crystal, space group, method, theoretical VBM–CBM gap [eV], expt.
ordered Hf0.75Zr0.25O2, "I-42m, #121", HSE06 hybrid DFT, 6.2, -
Ge11Si3Se20S8, "P222, #16", HSEsol, 2.1, -
spinel ZnFe2O4, Fd-3m, r2SCAN+U, 1.9, "optical gap = 1.9 eV (spinel, bulk)"
Mg5TaN4, "P2/c, #13", GGA-PBEsol, 0.0, -
Li2BiSbSe4, "C2, #5", r2SCAN+rVV10, 0.5, -
Ca3Sc4O8, "R-3m, #166", r2SCAN meta-GGA, 0.0, -
Tl2TaNbO6, "Imma, #74", HSE06 hybrid DFT, 1.0, -
SiP, P63/mmc, GW (G0W0 from r2SCAN), 1.5, SiP (Cmc21): band gap = 1.71 eV
Ca6PbN2Se, "Fm-3m, #225", HSE06 hybrid DFT, 0.9, -
Ni3MnO6, "R3, #146", r2SCANh, 1.9, -
BiAsO4, "P21/m, #11", HSE06 hybrid DFT, 4.8, -
NH4In4I5, P-4, DD-RSH-CAM with spin-orbit coupling, 2.4, -